Computed values

DFT (PBE) predicts that monoclinic In$_{2}$Si$_{2}$O$_{7}$ (C2/m, no. 12) ((100) plane strained biaxially by +2.25%, remaining dimensions unchanged) has a mean electron mass of 0.33 m_e.
DFT (r2SCAN) gives orthorhombic GeSi$_{5}$ (Pmma, no. 51) (remark: doubtful) a mean electron mass of 0.26 m_e.
DFT (PBEsol) predicts that rhombohedral CdPbTe$_{2}$ (R3m, no. 160) has a mean electron mass of 0.42 m_e.
DFT (LDA) gives orthorhombic Al$_{4}$PAs$_{3}$ (Pmm2, no. 25) a mean electron mass of 0.30 m_e.
DFT (PBE) predicts that monoclinic ZrMoO$_{5}$ (Pm, no. 6) (+2% isotropic strain within the (010) plane) (remark: doubtful) has a mean electron mass of 0.68 m_e.
DFT (LDA) predicts that orthorhombic CdZnSSe (Pmm2, no. 25) has a mean electron mass of 0.08 m_e.
optB88-vdW predicts that monoclinic MgCdW$_{2}$O$_{8}$ (P2, no. 3) (same cell size and shape as MgZnW$_{2}$O$_{8}$) has a mean electron mass of 2.11 m_e.
DFT (LDA) gives orthorhombic Na$_{2}$O (Pnma, no. 62) a mean electron mass of 0.28 m_e.
DFT (r2SCAN) gives Li2SiO3 (Cmc21) (-1.2% biaxial strain in the (001) plane) a mean electron mass of 0.57 m_e.
rev-vdW-DF2 gives a two-dimensional (2D) nanosheet of PtPdS$_{4}$ (both in-plane lattice constants changed by -3%) a mean electron mass of 0.50 m_e.
DFT (r2SCAN) gives trigonal Ge$_{3}$N$_{4}$ (P31c, no. 159) (+2% isotropic strain within the (0001) plane) a mean electron mass of 0.24 m_e.
AM05 gives orthorhombic HfTiO$_{4}$ (Pmc2$_{1}$, no. 26) (+1.5% isotropic strain within the (100) plane) a mean electron mass of 1.38 m_e.
DFT (r2SCAN) gives BaSr2Zr3O9 (P-3m1) a mean electron mass of 0.51 m_e.
DFT (PBE) gives rhombohedral Li$_{7}$NbO$_{6}$ (R3, no. 146) (+3% isotropic strain within the (10$\bar{1}$0) plane) (remark: doubtful) a mean electron mass of 2.60 m_e.
DFT (PBEsol) gives hexagonal SnSiC$_{2}$ (P6$_{3}$mc, no. 186) a mean electron mass of 0.31 m_e.
DFT (PBEsol) predicts that rhombohedral InGaZnO$_{4}$ (R3m, no. 160) ([0001] axis strained uniaxially by -3%) has a mean electron mass of 0.19 m_e. In the lab, unstrained InGaZnO4 (R-3m) shows an electron mass of 0.2 m_e (Seebeck coefficient against carrier density).
DFT (LDA) gives orthorhombic RbPbIClBr (Pmmm, no. 47) a mean electron mass of 0.12 m_e.
DFT (r2SCAN) gives rhombohedral TlYS$_{2}$ (R$\bar{3}$m, no. 166) a mean electron mass of 1.02 m_e.
DFT (r2SCAN) gives cubic SrTiO3 (Pm-3m) (-1.2% uniaxial strain along [110]) a mean electron mass of 0.60 m_e. Experimentally, SrTiO3 (Pm-3m) has an electron mass of 1.8 mₑ (roughly, a density-of-states mass, at light doping, below 9 K, from the electronic specific heat, on Nb-doped single crystals).
DFT (PBE) gives tetragonal Cu$_{2}$CdTiTe$_{4}$ (I$\bar{4}$2m, no. 121) (remark: doubtful) a mean electron mass of 0.76 m_e.
DFT (LDA) predicts that orthorhombic LiGe$_{2}$N$_{3}$ (Cmc2$_{1}$, no. 36) (same cell size and shape as LiSi$_{2}$N$_{3}$) has a mean electron mass of 0.35 m_e.
PBE+D3(BJ) predicts that monoclinic Se$_{5}$Te (C2, no. 5) has a mean electron mass of 0.08 m_e.
PBE+D3(BJ) predicts that WS3 (P-421m) has a mean electron mass of 1.36 m_e.
PBE+D3(BJ) gives rhombohedral ZnSiN$_{2}$ (R3m, no. 160) (under 10 GPa) a mean electron mass of 0.44 m_e.
DFT (LDA) gives monoclinic Sc$_{3}$Al$_{2}$N$_{5}$ (C2/m, no. 12) a mean electron mass of 0.32 m_e.
revPBE gives trigonal Mg$_{3}$CdZn$_{2}$Se$_{6}$ (P3m1, no. 156) a mean electron mass of 0.14 m_e.
DFT (r2SCAN) predicts that BaPbSn2O6 (P4/mmm) has a mean electron mass of 0.23 m_e.
DFT (PBEsol) predicts that rhombohedral ScAlN$_{2}$ (R$\bar{3}$m, no. 166) has a mean electron mass of 0.35 m_e.
r2SCAN+rVV10 gives CaAl2HfO6 (P4/mmm) a mean electron mass of 0.59 m_e.
DFT (PBE) gives kappa-Al$_{2}$O$_{3}$ (+2% isotropic strain within the (001) plane) a mean electron mass of 0.37 m_e.
rSCAN predicts that trigonal Mo$_{2}$SSe$_{2}$Te (P3m1, no. 156) ((0001) plane strained biaxially by +1.5%, remaining dimensions unchanged) has a mean electron mass of 0.64 m_e.
DFT (LDA) predicts that orthorhombic CaCdAsBr (Pmm2, no. 25) (under 1 GPa) has a mean electron mass of 0.24 m_e.